crystal; space group; system; method; result; lab value
trigonal WMoS3Se; #156; substitutional Nb impurity at the W site (site 1 of 2), 1/6 substitution; DFT-PBEsol; calculated energy separation between the highest filled and lowest empty states 0.000 eV; -
trigonal TaSiC2; #156; substitutional Ga impurity at the Si site (site 2 of 3), 1/12 substitution; PET-MAD-S 1.6 (machine-learned potential); substitution energy 0.97 eV; -
monoclinic Ga2O3(100) surface; -; slab thickness = 6.1 Å; DFT-PBEsol; E_vac − E_CBM 5.13 eV; electron affinity = 4 eV (single crystal, (100) face, photoemission spectroscopy)
2H-SiC; -; neutral Li at an interstitial site, C-rich environment, 36 atoms per supercell; PET-OMat-S (machine-learned potential); energy of formation 1.53 eV; -